{"compound": "Ba2ZnO2Cl2", "space_group": "C2/m, no. 12", "system": "same cell size and shape as Sr2ZnO2Cl2", "method": "PBEsol+D3(BJ)", "theoretical band gap Eg [eV]": 4.23}
{"compound": "Ta5W3N6", "space_group": "C2/m, no. 12", "method": "BEEF-vdW", "theoretical band gap Eg [eV]": 0.00}
{"compound": "TiPtNi2Si4", "space_group": "Pm, no. 6", "system": "-3% [001] uniaxial strain, lateral dimensions fixed", "method": "DFT-PBEsol", "theoretical band gap Eg [eV]": 0.00}
{"compound": "Sn2BiSbS5", "space_group": "Cmc21, no. 36", "system": "same cell size and shape as Sn2BiSbSe5", "method": "hybrid DFT (HSE06)", "theoretical band gap Eg [eV]": 0.85}
{"compound": "C4H9P7", "space_group": "P21/m, no. 11", "method": "HSE06+D3(BJ)", "theoretical band gap Eg [eV]": 0.00}
{"compound": "Ta3Tl2S6", "space_group": "R32, no. 155", "method": "hybrid DFT (HSE06)", "theoretical band gap Eg [eV]": 0.00}
{"compound": "C12H16CdN2S8", "space_group": "C2/m, no. 12", "system": "(010) plane strained biaxially by +1.6%", "method": "DSH", "theoretical band gap Eg [eV]": 3.69}
{"compound": "Ti2Pt3S4Se6", "space_group": "P3m1, no. 156", "method": "GFN1-xTB (tight binding)", "theoretical band gap Eg [eV]": 0.17}
{"compound": "1T-niobium ditelluride", "system": "uniaxial strain ε = -1.6% along [11-20]", "experiment": "unstrained NbTe2 (phase not stated): band gap 0 eV (metallic, no gap)", "method": "HSE06+D3(BJ)", "theoretical band gap Eg [eV]": 0.00}
{"compound": "Li10Zn4O9", "space_group": "P42/nmc", "system": "+1% biaxial strain in the (001) plane", "method": "SG4", "theoretical band gap Eg [eV]": 2.33}
{"compound": "RaAgSF", "space_group": "P4/nmm", "method": "WC", "theoretical band gap Eg [eV]": 1.08}
{"compound": "Mg2SbAs3", "space_group": "Cmc21", "system": "at 2 GPa", "method": "DFT-PBEsol", "theoretical band gap Eg [eV]": 0.46}
{"compound": "PbSn2ZnTe4", "space_group": "P4mm, no. 99", "system": "external pressure of 2 GPa", "method": "DFT (r2SCAN)", "theoretical band gap Eg [eV]": 0.00}
{"compound": "AgAl", "space_group": "Pm-3m, no. 221", "method": "DFT (r2SCAN)", "theoretical band gap Eg [eV]": 0.00}
{"compound": "MnCoF6", "space_group": "R-3, no. 148", "method": "hybrid DFT (HSE06)", "remark": "not the ground state", "theoretical band gap Eg [eV]": 2.65}
{"compound": "BaCuSO", "space_group": "Pmmm", "system": "-0.75% uniaxial strain along [001]", "method": "hybrid DFT (HSE06)", "theoretical band gap Eg [eV]": 0.00}
{"compound": "monoclinic tetrathiafulvalene (C6H4S4)", "system": "external pressure of 1.5 GPa", "method": "optB88-vdW", "theoretical band gap Eg [eV]": 1.18}
{"compound": "MnCr2GeS6", "space_group": "R3, no. 146", "system": "25% unlike-species pairs, R3 ordering", "method": "r²SCAN-L", "theoretical band gap Eg [eV]": 0.00}
{"compound": "MnNiGa", "space_group": "P63/mmc, no. 194", "method": "DFT-PBEsol", "theoretical band gap Eg [eV]": 0.00}
{"compound": "CaLaIrZn", "space_group": "Amm2", "system": "-1.5% uniaxial strain along [001]", "method": "DFT-PBEsol", "theoretical band gap Eg [eV]": 0.00}
{"compound": "SbO2IF8", "space_group": "P21/c", "system": "at 6 GPa", "method": "HSE06+D3(BJ)", "theoretical band gap Eg [eV]": 4.96}
{"compound": "Xe (xenon)", "space_group": "R-3m, no. 166", "system": "external pressure of 4 GPa", "experiment": "Xe (solid, Fm-3m) at ambient pressure: band gap 9.27 eV", "method": "HISS", "theoretical band gap Eg [eV]": 8.12}
{"compound": "AlGaS2Se", "space_group": "Cmc21, no. 36", "system": "+1.6% (010) biaxial strain, out-of-plane dimension fixed", "method": "vdW-DF-cx", "theoretical band gap Eg [eV]": 2.28}
{"compound": "KScS2", "space_group": "C2, no. 5", "method": "DFT (r2SCAN)", "theoretical band gap Eg [eV]": 3.03}
{"compound": "ZnP2", "space_group": "R3m", "system": "-0.5% biaxial strain in the (11-20) plane", "experiment": "unstrained ZnP2 (P43212): band gap 2.1 eV (single crystal, indirect gap)", "method": "DFT-PBEsol", "theoretical band gap Eg [eV]": 0.00}
{"compound": "Hf2Pt3Cu3", "space_group": "Pmmm, no. 47", "system": "external pressure of 6 GPa", "method": "MS1", "theoretical band gap Eg [eV]": 0.00}
{"compound": "Sr3Bi2 (tristrontium dibismuthide)", "space_group": "R-3c, no. 167", "method": "hybrid DFT (HSE06)", "theoretical band gap Eg [eV]": 1.01}
{"compound": "InAlN2", "space_group": "P3m1, no. 156", "experiment": "Al0.5In0.5N (alloy, wurtzite, P63mc): optical gap 2.56 eV (film, sputtered on sapphire, degenerate n-type 10^20-10^21 cm-3, Burstein-Moss shifted)", "method": "DSH", "theoretical band gap Eg [eV]": 2.41}
{"compound": "Y3IrZn2", "space_group": "P4/mmm, no. 123", "method": "hybrid DFT (HSE06)", "theoretical band gap Eg [eV]": 0.00}
{"compound": "Mg5S3Se2", "space_group": "Immm", "method": "GW (G0W0 from PBE)", "theoretical band gap Eg [eV]": 3.19}
{"compound": "TaMoN2", "space_group": "Pmm2, no. 25", "system": "17% unlike-species pairs, Pmm2 ordering", "method": "hybrid DFT (HSE06)", "theoretical band gap Eg [eV]": 0.00}
{"compound": "PtZn7Ni", "space_group": "Fmm2, no. 42", "method": "HSEsol", "theoretical band gap Eg [eV]": 0.00}